Simulation summary

CsCl-type CsBr (Pm-3m) by DFT-LDA => longitudinal sound velocity 2.74 km/s, transverse sound speed c_T 1.57 km/s, characteristic Debye temperature Θ 158 K [expt.: longitudinal speed of sound = 2.464 km/s (CsCl structure, polycrystal, derived from elastic constants and density, VRH average), transverse speed of sound = 1.393 km/s (CsCl structure, polycrystal, derived from elastic constants and density, VRH average), Debye temperature = 125 K (from measurements near half the Debye temperature)]
CsCl-type rhodium aluminide by vdW-DF2 => E_f -1.03 eV atom⁻¹ [expt.: formation enthalpy = -212.7 kJ/mol (powder, direct synthesis calorimetry)]